Computed values

| formula | space group | case | functional | remark | result | expt. |
|---|---|---|---|---|---|---|
| C$_{2}$SiTi | P6$_{3}$mc | biaxially strained by -1.6% in the (11$\bar{2}$0) plane | PBE | - | strain normal to the (11-20) plane 1.095 % | - |
| CuO$_{3}$Sr$_{2}$ | Immm | - | PBEsol | - | volume 14 Å³ per atom | volume 14.54 Å³/atom (diffraction) |
| N$_{3}$NbTi$_{2}$ | Immm | biaxially strained by -2% in the (100) plane | PBE | - | lattice constant a 3.085 Å; lattice constant b 4.226 Å; lattice constant c 8.986 Å; density 6.538 g/cm³; strain normal to the (100) plane 1.579 % | - |
| CCr$_{4}$Mo$_{4}$N$_{7}$ | P3m1 | biaxially strained by +2% in the (0001) plane | PBEsol | doubtful | density of states within about 0.4 eV of the Fermi level 0.622 states/eV per atom | - |